Computed values

Formula	Space group	Case	Method	Volume [Å³ per atom]	lab value
Y2Sc2AlN5	R-3m	-	r2SCAN	12.0	-
WAlO4	C2/m	-1% (001) biaxial strain	PBEsol	9.8	unstrained WAlO4 (C2/m): volume = 9.78 Å³/atom (diffraction)
Cu2GaBS4	I-4	uniaxial [100] strain of +1.5%	r2SCAN+SOC	16.3	-
AuBiOTe	Cmme	at 3 GPa	vdW-DF3-opt1	20.8	-
CdHgZnTe3	Imm2	-	PET-OMAD-S (machine-learned potential)	32.2	-
CrWPt2	C2/m	-	PBEsol	14.3	-
ZrSnSe2Te2	C2/m	-	MS0	29.0	-
Rb2LaYTe4	P2/m	-	LDA	36.2	-